In experiments on CaF2 (Fm-3m), the volume is 13.58 Å³/atom (diffraction). When fluorite CaF2 is calculated with DFT (PBE), the V/N is 14.0 Å3/atom.